Computed values

| formula | space group | system | method | remark | result | observed |
|---|---|---|---|---|---|---|
| BiNi2ScO6 | R3 | neutral oxygen monovacancy, O-rich chemical potentials | r²SCAN | - | E_form 2.0 eV | - |
| Cu2CdGeSe3S | Cm | - | r²SCAN | - | incompressibility 67 GPa | - |
| BiTiNbO6 | P1 | - | HSE06 | - | theoretical lowest direct bandgap 3.84 eV; bandgap calculated with spin–orbit coupling (SOC) 3.48 eV; density 6.14 g/cm³; E_compound − E_competing phases 7 meV atom⁻¹ | - |
| KCuHfS3 | Cmcm | - | HSE06 | - | theoretical lowest direct bandgap 1.72 eV; bandgap calculated with spin–orbit coupling (SOC) 1.69 eV; density 4.83 g/cm³; E_compound − E_competing phases -51 meV atom⁻¹ | band gap 1.7 eV (powder, diffuse reflectance), optical gap 1.7 eV (roughly, at an unstated temperature, by diffuse reflectance, on a powder) |
| Sr2Au3Si | Cm | - | r²SCAN | - | incompressibility 59 GPa | - |
| Mg6Ga7O16 | I-43d | - | r²SCAN | - | net magnetic moment μ 0.0 μB/atom | - |
| GaV3O8 | Cm | - | r2SCAN+U | - | incompressibility 149 GPa | - |
| AlAsTe | Pnma | - | vdW-DF3-opt2 | - | mean atomic volume 27 Å³ per atom | - |
| Cd7ZnTe8 | F-43m | copper at the zinc position | r2SCAN+rVV10, against HSE06's band edges | - | acceptor transition level relative to the valence band maximum 0.23 eV; energy separation between the deepest defect level and the nearest band edge 0.23 eV; photon energy ħω_max at the maximum of the defect emission band 1.33 eV; classical energy barrier to non-radiative capture at the defect 8.11 eV | - |
| AgHg2GaS4 | Pmn21 | (120) surface | r2SCAN+rVV10 | - | ionization energy 6.0 eV | - |
| (103)-oriented NbBe4 surface | I4/mmm | - | r²SCAN | - | surface energy γ 3.1 J/m^2 | - |
| Sr3Ga2O6 | I4/mmm | ion: O, by: vacancy, directions: 1 | a search for hops corrected in HSE06 (with a learned potential, which alone relaxed some or all structures) | here with no correction for the supercell's size | HSE06 migration energy for vacancy-mediated O diffusion along the most favorable pathway 0.14 eV | - |